Calculated properties

- V-Fe-Ni-Pt compound VFe2NiPt in P2/m, 1/1 superlattice: MACE-MPA-0 (machine-learned potential) formation energy per atom -0.20 eV/atom
- MgSiAsP in I2_12_12_1, 1/1 superlattice: hybrid DFT (HSE06) hole eff. mass (directional harmonic avg.) 0.309 m₀
- NbSe2 (niobium selenide) in R-3m: r2SCAN+D3(BJ) calculated energy gap 0.00 eV; vs experiment: NbSe2 (trigonal prismatic polymorph): band gap = 0 eV (a metal, no gap)
- Gd-Ti-Ir compound GdTi2Ir2 in I4/mmm: hybrid DFT (HSE06) near-Fermi-level density of states (DOS, window half-width ≈ 0.4 eV) 0.555 states/eV per atom, spin polarization near EF 8.85 %, maximum local spin moment 7.342 μB
- CsRb3Pt2Sb4 (cesium rubidium platinum antimonide) in Amm2: PET-OMat-S (machine-learned potential) mean atomic volume 38.5 A^3/atom
- VRu2Si in Fm-3m: TM (remark: not the ground state; doubtful: it includes the strain energy of another functional's geometry) formation energy per atom -0.66 eV/atom
- Yb-Pd-Pt-Pb compound YbPdPtPb in P4/mmm, 1/1 superlattice: rVV10+SOC mean atomic volume 21.1 A^3/atom
- Ta-Co-Ni-Al compound TaCoNiAl in R-3m, 2/2 superlattice: PET-OMat-S (machine-learned potential) formation energy per atom -0.45 eV/atom
- chalcopyrite MgSiAs2 in I-42d: r2SCAN+D4 mean atomic volume 23.1 A^3/atom
- Ta-Ti-W compound TaTiW2 in P4/mmm, 1/1 superlattice: DFT (PBEsol) mean atomic volume 16.1 A^3/atom
- BaZnO2 (barium zinc oxide) in R-3m: DFT (r2SCAN) a 4.102 Å, c lattice constant 18.32 Å, volumetric mass density 4.379 g/cm3, average nearest-neighbor distance ⟨dNN⟩ 1.990 Å, Zn–neighbour distance averaged over the 2 closest atoms 1.753 Å
- Ca2CuZn4Ge3 (calcium copper zinc germanide) in P-4m2: PET-OMAD-S (machine-learned potential) arithmetic mean of the Voigt and Reuss shear moduli 22.40 GPa, VRH Young's modulus 60.68 GPa, C11 118.9 GPa, C12 30.01 GPa, C13 49.42 GPa, C33 135.8 GPa
- hcp Al: DFT (r2SCAN) near-Fermi-level density of states (DOS, window half-width ≈ 0.4 eV) 0.389 states/eV per atom, arithmetic mean of the Voigt and Reuss shear moduli 30.17 GPa, VRH Young's modulus 81.31 GPa, C11 143.1 GPa, C12 67.18 GPa, C13 59.62 GPa; vs experiment: Al (fcc, Fm-3m): shear modulus = 26.2 GPa (99.996 mass% purity), Young's modulus = 70 GPa
- Ba2SrMgSe2S2 in Pm, 3/3 superlattice: DFT (r2SCAN) mean atomic volume 29.3 A^3/atom
- PbFCl-type BaFI: DFT (r2SCAN) a 4.671 Å, c lattice constant 8.037 Å, volumetric mass density 5.364 g/cm3, average nearest-neighbor distance ⟨dNN⟩ 2.997 Å, F–neighbour distance averaged over the 4 closest atoms 2.696 Å; vs experiment: a = 4.654, c = 7.962 Å (diffraction); BaFI (P4/nmm): density = 5.45 g/cm³ (Eu-doped)
- LuScMn2Ru2Si2Ge2 in C222, 1/1 superlattice: hybrid DFT (HSE06) (remark: doubtful: it includes the strain energy of another functional's geometry) formation energy per atom -0.66 eV/atom
- Bi2TaNbO8 (bismuth tantalum niobium oxide) in P2, 1/1 superlattice: mTASK hole eff. mass (directional harmonic avg.) 0.842 m₀
- BaSrSe4Te2 in P21, 2 + 2 superlattice: WC (remark: doubtful: it includes the strain energy of another functional's geometry) formation energy per atom -1.04 eV/atom
- Zr-Fe compound Zr2Fe7 in C2/m: mBEEF near-Fermi-level density of states (DOS, window half-width ≈ 0.4 eV) 0.697 states/eV per atom, spin polarization near EF -30.83 %, maximum local spin moment 2.541 μB
- ordered Ta0.5Nb0.5N in Pmm2, 1/1 superlattice: LDA (VWN) near-Fermi-level density of states (DOS, window half-width ≈ 0.4 eV) 0.148 states/eV per atom
- Ti-Cd-Au compound Ti2CdAu in Pmm2, 3/3 superlattice: DFT (r2SCAN) formation energy per atom -0.25 eV/atom
- Li-Ru-Ni-Ga compound LiRuNiGa in F-43m: hybrid DFT (HSE06) calculated energy gap 0.00 eV
- Hf-Zr-Mn-Fe compound Hf2Zr2MnFe3 in P4mm, 2/2 superlattice: DFT (PBEsol) net magnetic moment μ 0.02 μB/atom
- HfZrInN (hafnium zirconium indium nitride) in P2/c, 2/2 superlattice: DFT (r2SCAN) volumetric mass density 9.690 g/cm3, average nearest-neighbor distance ⟨dNN⟩ 2.450 Å, a 7.684 Å, b-axis lattice constant 6.517 Å, c lattice constant 5.627 Å, β (conventional cell) 104.2 °